{"compound": "magnesium cadmium sulfide (MgCd2S3)", "space_group": "Cm, No. 8", "system": "neutral S vacancy (site 2 of 6), 36-atom cell", "method": "PBEsol", "calculated widest gap near the Fermi level [eV]": 1.868, "calculated gap between filled and empty levels [eV]": 1.868}
{"compound": "ordered In0.5Ga0.5N", "space_group": "Cm, No. 8", "system": "In-site Zn (site 2 of 4), 1 in 8", "method": "HSE06", "remark": "doubtful: the run may have ended in a false, metastable or unconverged electronic or spin state", "calculated widest gap near the Fermi level [eV]": 1.464, "calculated gap between filled and empty levels [eV]": 0.000, "measured": "In0.5Ga0.5N (alloy, wurtzite, P63mc): band gap = 1.75 eV (film, 295 K, optical absorption)"}